Simulation summary

Within HSE12s, C54 RuAl2 is found to have a calculated smallest direct gap of 1.640 eV.
the (010) YScInN3 surface [Pmmn, orthorhombic] (7.1-Å-thick slab) was studied in SCAN+rVV10 (remark: doubtful: it includes the strain energy of another functional's geometry), where its surface energy equals 1.22 J/m².
Within DFT (LDA), P substituting for O (3-fold site) in AgAlO2 [Pna21] (1 in 16) is found to have a net spin moment of the cell of 0.997 μB and a largest spin moment on one atom of 0.433 μB.
CoPtNi2Ge2 [P4mm, tetragonal] was studied in DFT (r2SCAN), where its density of states within about 0.4 eV of the Fermi level equals 0.801 states/eV per atom.
the (100) Ni6GeTe2 surface [I4mm, tetragonal] (7.4-Å-thick slab) was studied in optPBE-vdW (remark: doubtful: it includes the strain energy of another functional's geometry), where its surface energy equals 1.06 J/m².
AlB2-type ZrB2 was studied in DFT-PBEsol, where its volume equals 10.1 Å³ per atom. Experimentally, ZrB2 (P6/mmm) has a volume of 10.18 Å³/atom (diffraction).
RbK2P [Fm-3m, cubic] was studied in HISS, where its calculated band gap equals 1.92 eV.
Within mBEEF, ordered Sn0.2Ge0.2Si0.6 [C2/m, monoclinic] is found to have a density of states within about 0.4 eV of the Fermi level of 0.037 states/eV per atom.
Rb incorporated on the Sr sublattice (RbSr) in SrAl4O7 [C2/c, monoclinic] (substitution level 1/4) was studied in DFT (LDA), where its net spin moment of the cell equals 1 μB and its largest spin moment on one atom equals 0.397 μB.
Cl incorporated on the F sublattice (ClF) in a sheet of TiF (substitution level 1/18) was studied in r2SCAN+SOC, where its density of states within about 0.4 eV of the Fermi level equals 0.414 states/eV per atom.
Mo incorporated on the Pt sublattice (MoPt) in Pt2Al3 [P-3m1, trigonal] (substitution level 1/18) was studied in DFT (r2SCAN), where its density of states within about 0.4 eV of the Fermi level equals 0.266 states/eV per atom.
The (100) surface of NaBeP [P4/nmm] (9.4 Å film) was studied in DFT-PBEsol, where its surface energy equals 0.65 J/m².